DFT results

Compound  Space group  Case  Method  Result  lab value
Mo2AlSb3  P-4m2  -  HISS  average DOS within approximately ±0.2 eV of the Fermi level 0.173 states/eV per atom; DOS spin polarization near EF 36.73 %; largest single-site spin moment (m_max) 0.938 μB  -
Ruddlesden–Popper Sr3Ti2O7  No. 139  (001)-plane biaxial strain: +1.6%  rigid-ion Morse (force field)  average volume per atom 13.4 Å³ per atom  unstrained Sr3Ti2O7 (I4/mmm): volume = 12.92 Å³/atom (diffraction)
Sn2PbSiO8  Cmm2  -  PET-OMAD-S (machine-learned potential)  G_Hill 86.65 GPa; Hill-averaged Young's modulus 225.7 GPa; Poisson's ratio from the Hill-averaged bulk and shear moduli 0.302; aggregate compressional wave velocity VP 6.490 km/s; polycrystalline transverse sound velocity 3.455 km/s; θD^el 509.9 K  -
Y2C3N6  No. 12  -  LC-ωPBE  calculated Eg 8.70 eV  -
Y2Ru3Ni  No. 166  -  LAK  average DOS within approximately ±0.2 eV of the Fermi level 0.560 states/eV per atom  -
SnCuS2  No. 53  -  MS-PBEl  calculated Eg 0.00 eV  -
AuInSe2  No. 166  -  LDA  heat of formation -0.14 eV atom⁻¹  -
CaLa2Ga3  No. 123  -  HSE06  calculated Eg 0.00 eV  -